Simulation summary

| compound | space group | functional | result | experiment |
|---|---|---|---|---|
| monoclinic Li5Cr3O8 | C2 | DFT (r2SCAN) | cell volume per atom 8.3 Å3/atom | - |
| RbAuI2 | C2/m | r2SCAN+rVV10 | total magnetic moment per atom 0.00 μ_B/atom | - |
| orthorhombic Mg3SiSe4Br2 | Pnma | DFT (r2SCAN) | cell volume per atom 24.3 Å3/atom | - |
| tetragonal KCuO | I4/mmm | DFT (r2SCAN) | cell volume per atom 19.5 Å3/atom | volume 19.82 Å³/atom (diffraction) |